In experiments on unstrained AlPO4 (P3121), the volume is 12.86 Å³/atom (diffraction). CHGNet 0.3.0+D3(BJ) (machine-learned potential) gives berlinite (AlPO$_{4}$) ((0001)-plane biaxial strain: +1.6%) a volume of 13 Å³/atom. SevenNet-0 (machine-learned potential) predicts that monoclinic Sc$_{5}$In$_{2}$N$_{7}$ (space group C2/m) ((010)-plane biaxial strain: +1.6%) has a volume of 12 Å³/atom. In the lab, RbScO2 (P63/mmc) shows a volume of 14.63 Å³/atom (diffraction). LDA gives hexagonal RbScO$_{2}$ (space group P6$_{3}$/mmc) a volume of 14 Å³/atom. GGA-PBEsol predicts that monoclinic Fe$_{7}$Co$_{5}$Ni$_{2}$ (space group P2/m) ((001)-plane biaxial strain: +2%) has a volume of 11 Å³/atom. GGA-PBEsol gives hexagonal Be$_{2}$TaVB$_{2}$ (space group P$\bar{6}$m2) a volume of 9 Å³/atom. PET-MAD-S 1.6 (machine-learned potential) gives ScInN2 (space group P4/mmm) a volume of 12 Å³/atom. In experiments on NaBH8O7 (P-1), the volume is 8.69 Å³/atom (diffraction). MACE-MPA-0+D3(BJ) (machine-learned potential) gives triclinic NaBH$_{8}$O$_{7}$ (space group P$\bar{1}$) a volume of 9 Å³/atom. GGA-PBEsol predicts that Mg3Zn5O8 (space group P3m1) has a volume of 12 Å³/atom. SevenNet-l3i5 (machine-learned potential) gives trigonal RuZr$_{2}$N$_{3}$ (space group P$\bar{3}$m1) a volume of 12 Å³/atom. rev-vdW-DF2 gives TaSn2ReS8 (space group P2/m) a volume of 22 Å³/atom. PET-OMat-S+D3(BJ) (machine-learned potential) gives trigonal MgPb$_{2}$Zn$_{3}$Se$_{6}$ (space group P31m) a volume of 28 Å³/atom. PET-OMat-S (machine-learned potential) predicts that hexagonal LiMg$_{7}$ (space group P$\bar{6}$m2) has a volume of 22 Å³/atom. GGA-PBEsol predicts that Ta2WMoP4 (space group Pmm2) (+1% uniaxial strain along [100]) has a volume of 15 Å³/atom. GGA-PBEsol gives Bi2O2S (space group I4/mmm) a volume of 17 Å³/atom. LDA gives Sn2GeSeTe2 (space group P3m1) (-0.5% biaxial strain in the (0001) plane) a volume of 27 Å³/atom. r²SCAN predicts that trigonal HfTiNb$_{2}$C$_{2}$N$_{2}$ (space group P3m1) (-1% [11$\bar{2}$0] uniaxial strain) has a volume of 11 Å³/atom.